Calculated properties

crystal; space group; system; expt.; method; result
yttrium scandium gallium nitride YScGa₂N₄; I4̄m2; -; -; DFT-LDA; calculated E_g (direct) 1.403 eV
fcc Kr; Fm-3m; -; band gap 11.59 eV; rSCAN; calculated E_g (direct) 8.006 eV
magnesium molybdenum nitride MgMoN₂; P6₃/mmc; +3% biaxial strain in the (0001) plane, other dimensions held; -; GW (G0W0 from PBEsol); calculated E_g (direct) 1.955 eV
ZrW2S8; P-3m1; -; -; rev-vdW-DF2; calculated E_g (direct) 0.717 eV
cadmium mercury zinc sulfide Cd₂HgZnS₄; Cm; -; -; r²SCAN0; calculated E_g (direct) 2.571 eV
platinum sulfide PtS; P4₂/m; -1% biaxial strain in the (100) plane; unstrained PtS (tetragonal, B17, P42/mmc): optical gap 0.8 eV (polycrystal); r2SCAN meta-GGA; calculated E_g (direct) 0.427 eV
calcium zirconium oxide Ca₄Zr₃O₁₀; I4/mmm; -; -; SCAN0; calculated E_g (direct) 6.316 eV
ZrS₂O₆; P3̄m1; on the lattice of ZrSe2O6; -; GW (G0W0 from r²SCAN); calculated E_g (direct) 5.492 eV
Pb2SnTi3O9; P4/mmm; at 2 GPa; -; r2SCAN meta-GGA; calculated E_g (direct) 1.599 eV
monoclinic AgCNS; -; -; -; LC-ωPBE; calculated E_g (direct) 8.885 eV
n = 2 Ruddlesden–Popper Ba₃Hf₂S₇; -; -; -; HSE06 hybrid DFT; "calculated E_g (direct) 1.807 eV; directionally averaged hole effective mass (harmonic mean) 0.767 m0"
barium strontium lead selenide BaSrPb₂Se₄; P2/m; -; -; GGA-PBEsol; calculated E_g (direct) 1.362 eV
cobalt iodide CoI₃; C2/m; -; -; SCAN0; calculated E_g (direct) 2.647 eV
magnesium zinc sulfide Mg₂Zn₃S₅; Imm2; -0.5% uniaxial strain along [010]; -; HSE06 hybrid DFT; "calculated E_g (direct) 3.688 eV; ΔE vs. the undeformed cell 0.146 meV per atom; uniaxial stress (tension positive) -0.378 GPa"
Ca₄N₂Se; Cmcm; at 15 GPa; -; HSE06 hybrid DFT; calculated E_g (direct) 2.160 eV
magnesium zinc telluride MgZnTe₂; Pmn2₁; +2% uniaxial strain along [100]; -; HSE06 hybrid DFT; "calculated E_g (direct) 2.520 eV; ΔE vs. the undeformed cell 1.790 meV per atom; uniaxial stress (tension positive) 0.970 GPa"
Mg3Hg2STe4; R3m; +3% uniaxial strain along [1-100], other dimensions held; -; r2SCAN meta-GGA; calculated E_g (direct) 0.659 eV
cadmium mercury telluride Cd₃HgTe₄; Fmm2; +1.5% uniaxial strain along [110]; Cd0.75Hg0.25Te (alloy, F-43m): optical gap 1.03 eV (film, electrodeposited, annealed at 300 C, optical absorption); mTASK; calculated E_g (direct) 1.299 eV
yttrium scandium nitride YScN₂; C2/m; -1.5% uniaxial strain along [010]; -; HSE06 hybrid DFT; calculated E_g (direct) 1.597 eV
tin oxide SnO; Cmce; at 4 GPa; SnO (P4/nmm) at ambient pressure: smallest direct gap 2.27 eV; HSE06+D3; "calculated E_g (direct) 2.199 eV; directionally averaged hole effective mass (harmonic mean) 0.716 m0"
Bi2S3; P21/c; -; Bi2S3 (Pnma): smallest direct gap 1.7 eV (electrodeposited film); DFT-LDA; calculated E_g (direct) 0.478 eV
Mg14Si5O24; Pbam; +2% biaxial strain in the (001) plane; -; HISS; calculated E_g (direct) 7.607 eV
cesium magnesium arsenide Cs₄MgAs₂; R3̄m; -; -; HSE06 hybrid DFT; calculated E_g (direct) 1.276 eV
gallium aluminum nitride GaAl₄N₅; I4/m; -3% uniaxial strain along [100]; -; HSE06 hybrid DFT; "calculated E_g (direct) 5.384 eV; directionally averaged hole effective mass (harmonic mean) 0.574 m0; ΔE vs. the undeformed cell 10.30 meV per atom; uniaxial stress (tension positive) -13.74 GPa"